Computed values

Mn3Pt (space group P6_3/mmc, #194), (0001) surface plane, 7.9 Å film by DFT (PBEsol) (remark: doubtful) → electronic DOS g(E_F) 0.519 states/eV per atom
Hf2ZrTiO8 (space group C222) by PBE0 (remark: doubtful: it includes the strain energy of another functional's geometry) → energy relative to the composition-weighted average of HfTiO4 and HfZrO4 in their I-4m2 forms 5.115 meV per atom
AlGaInO6Sc (space group R3, #146), Si(Al), 1 in 4 by DFT-LDA → substitution energy E_sub 2.63 eV
Bi2Sb2SeTe5, neutral Bi vacancy (next to 1 Se and 5 Te) in a sheet, 20-atom cell by DFT (PBEsol) → thickness between the outermost atoms 7.449 Å, average outward displacement of the defect's nearest neighbors 0.001 Å, largest displacement magnitude among host-lattice atoms 1.881 Å
ordered Ge1.5Si1.5N4 (space group C2, #5), V(Ge)^{0} (site 2 of 2), 28-atom cell, from the pure elements by PBE+D3(BJ) (remark: doubtful: it includes the strain energy of another functional's geometry) → defect formation enthalpy ΔH_f 8.15 eV
Al3As3BiGa (space group R3m, #160) by DFT (PBEsol) → volume per atom 24.9 Å^3/atom
NbO6Pb2Ti (space group P4/mmm, #123), V(O)^{0} (next to 2 Nb), 30-atom cell, from the pure elements by DFT (PBEsol) → defect formation enthalpy ΔH_f 5.28 eV
ordered Hf0.5Ti0.5Ga2 (space group I-4m2, #119), V(Hf)^{0}, 24-atom cell by DFT (PBE) → mean density of states in a window of roughly ±0.4 eV centred on E_F 0.384 states/eV per atom
AuLiSn2 (space group P-3m1, #164), (10-10) surface plane, 7.4 Å film by DFT-LDA → surface energy 0.72 J/m2
GaIn2Te3 (space group P-3m1, #164) by MACE-MPA-0 (machine-learned potential) → G_H 17.53 GPa, VRH Young's modulus 45.53 GPa, elastic modulus C11 59.95 GPa, elastic modulus C12 24.35 GPa, elastic modulus C13 28.67 GPa, elastic modulus C33 55.66 GPa
Cu (space group Fm-3m) by DFT (PBE) → volume per atom 12.1 Å^3/atom [measured: volume 11.58 Å³/atom (diffraction)]
KO3RbSn2 (space group R-3m, #166) by MACE-MPA-0+D3(BJ) (machine-learned potential) (remark: doubtful: the cell and its end members may not have kept one structure) → energy relative to the composition-weighted average of Rb2Sn2O3 and K2Sn2O3 in their R-3m forms 2.135 meV per atom